At the GFN1-xTB (tight binding) level, B₆NP₄As (P3m1) (under 2.5 GPa pressure) shows a mean atomic volume of 11.0 Å^3/atom. According to HSE06, titanium yttrium nitride (Ti₆Y₂N) (P3̄m1) (under 3 GPa pressure) has a mean density of states in a window of roughly ±0.2 eV centred on EF of 0.598 states/eV per atom. At the PET-OMat-S (machine-learned potential) level, Ta4TiC5 (R-3m) shows a minimum optical phonon frequency ω_min at the Γ point (imaginary modes negative) of 79.18 cm-1. At the PBEsol+SOC level, TlCrF6 (R-3) shows a largest on-site spin moment of 2.730 Bohr magnetons and a largest magnitude of the atomic orbital moment μL of 0.047 Bohr magnetons. As measured, Ba3Nb2O8 (R-3m) at ambient pressure has a volume of 17.29 Å³/atom (diffraction). At the SevenNet-l3i5 (machine-learned potential) level, palmierite-type Ba₃Nb₂O₈ (R3̄m) (under 3 GPa pressure) shows a mean atomic volume of 17.4 Å^3/atom. At the HSE06 level, MgVPO₆ (Cm) shows a crystallographic density Dx of 3.076 g/cm³, a mean nearest-neighbour distance of 1.639 Å, a unit-cell edge length a of 9.828 Å, a lattice parameter b of 3.525 Å, a cell length c of 6.407 Å and a lattice angle β of the conventional cell of 100.4 degrees. At the r2SCAN+SOC level, Li₂NaTaSe₂S₂ (Fmm2) shows a theoretical direct band gap of 2.863 eV. According to OFR2, WAs₂ (tungsten diarsenide) (C2/m) ((001) plane strained biaxially by +2.4%) has a mean density of states in a window of roughly ±0.2 eV centred on EF of 0.468 states/eV per atom. At the r²SCAN level, LaBi₂O₄Cl (P4/mmm) ((001) plane strained biaxially by -0.5%) shows a mean atomic volume of 17.8 Å^3/atom. At the r²SCAN level, Hf₂N₂O (C2/m) shows a smallest first-neighbour distance of hafnium of 2.044 Å and a distance from hafnium to the furthest atom in its first coordination sphere of 2.410 Å. According to r²SCAN, Sc₂SbS (R3̄m) has a crystallographic density Dx of 4.752 g/cm³, a mean nearest-neighbour distance of 2.720 Å, a unit-cell edge length a of 3.884 Å, a cell length c of 19.55 Å and an avg. NN distance at the Sb site (6 neighbors) of 2.889 Å. At the GGA-PBEsol level, intermetallic Ni₃Cu₃Ga₂ (Pmmm) shows an isotropic shear modulus μ (Hill approximation) of 76.99 GPa, a modulus of elasticity (Hill average) of 202.4 GPa, a VRH Poisson's ratio of 0.314, a longitudinal acoustic velocity (polycrystalline average) of 5.557 km s⁻¹, a transverse sound velocity vt of the polycrystalline aggregate of 2.892 km s⁻¹ and a Debye temperature from elastic constants of 427.9 K. According to r²SCAN, Cu3Au-type TiPt₃ (-3% axial strain along [110] at fixed cross-section) has a R at 589 nm of 61.62 %, a refractive index at a wavelength of 589 nm of 5.589, a k at 589 nm of 3.851, a refractive index at a wavelength of 193 nm of 1.258 and a k at 193 nm of 1.984. According to r2SCAN+D4, C₄H₁₀N₂O₂ (Pnma) (under biaxial strain of +1.6% in the (100) plane, other dimensions fixed) has a hole effective mass (harmonic mean over directions) of 3.379 mₑ, an E(ε) − E(0) of 0.725 meV/atom and a mean biaxial stress (tension positive) of 0.783 GPa. According to vdW-DF2, scandium palladium boride (Sc₂Pd₆B) (Fm3̄m) has a mean density of states in a window of roughly ±0.2 eV centred on EF of 0.726 states/eV per atom. According to r²SCAN, HfTiPd₂Ni₂Al₂ (Pmn2₁) (under biaxial strain of +2% in the (001) plane, other dimensions fixed) has a mean nearest-neighbour distance of 2.629 Å, a smallest first-neighbour distance of aluminum of 2.614 Å and a distance from aluminum to the furthest atom in its first coordination sphere of 3.158 Å. According to HSE06, LaYO₃ (lanthanum yttriate) (R3̄) (under 9 GPa pressure) has a theoretical direct band gap of 5.970 eV. At the GGA-PBEsol level, calcium chromium hydride (CaCrH₆) (R3̄) (remark: doubtful: two programs disagree under PBEsol) shows a largest on-site spin moment of 1.980 Bohr magnetons. According to GGA-PBEsol, Er₂TeS (R3̄m) (remark: doubtful) has a mean density of states in a window of roughly ±0.2 eV centred on EF of 3.469 states/eV per atom. According to HSE06, Hg₂Be₃Se₃Te₂ (Cm) has a theoretical direct band gap of 1.377 eV. According to optB88-vdW, intermetallic Ta₂V₂CrRh (Cm) has a mean density of states in a window of roughly ±0.4 eV centred on EF of 0.815 states/eV per atom. At the r²SCAN level, Al₃B₃N₄As₂ (P3m1) shows a crystallographic density Dx of 3.969 g/cm³, a mean nearest-neighbour distance of 1.816 Å, a unit-cell edge length a of 2.913 Å, a cell length c of 18.18 Å and a mean distance between the N site and its first-shell neighbors of 1.755 Å. According to LAK, Mo3Ga2 (P4/mbm) has a ΔEf of 0.02 eV/atom. At the PET-OMat-S (machine-learned potential) level, Hf₂FeIr₂NiAl₂ (P4̄m2) shows an isotropic shear modulus μ (Hill approximation) of 68.64 GPa, a modulus of elasticity (Hill average) of 183.7 GPa, a C11 of 291.0 GPa, a C12 of 118.2 GPa, a C13 of 156.8 GPa and a C33 of 255.2 GPa. At the DD-r2SCANH level, LaTaO₄ (lanthanum orthotantalate) (Pbca) shows a theoretical direct band gap of 4.899 eV. According to r²SCAN, Pd5CuCd4 (P4/mmm) (+4.5% uniaxial strain along [110]) has a mean ε_trans of -1.584 %. According to r²SCAN, zirconium titanium silicide (ZrTi₂Si₂) (P4/mbm) (-1% strain applied along the [001] axis) has a mean atomic volume of 16.2 Å^3/atom. According to DSH, C2H8FN4O4P (Cc) has a theoretical E_gap of 9.43 eV. At the r²SCAN level, intermetallic ScTi₃Co₈ (R3m) shows a mean atomic volume of 12.1 Å^3/atom. At the HSE06 level, lanthanum rhodium hydride (LaRhH₆) (R3̄m) shows a theoretical direct band gap of 3.240 eV, a hole effective mass (harmonic mean over directions) of 0.365 mₑ, an isotropic shear modulus μ (Hill approximation) of 46.56 GPa, a modulus of elasticity (Hill average) of 114.2 GPa, a C11 of 149.3 GPa and a C12 of 38.49 GPa. At the r²SCAN level, Pb5STe4 (R-3m) (+2.25% biaxial strain in the (11-20) plane, other dimensions held) shows a hole effective mass (harmonic mean over directions) of 0.165 mₑ, an E(ε) − E(0) of 10.16 meV/atom and a mean biaxial stress (tension positive) of 2.101 GPa. At the r²SCAN level, intermetallic PtAuPb₂ (P3̄m1) shows a mean density of states in a window of roughly ±0.2 eV centred on EF of 0.439 states/eV per atom and a ⟨vF⟩ of 8.694 10⁵ m/s.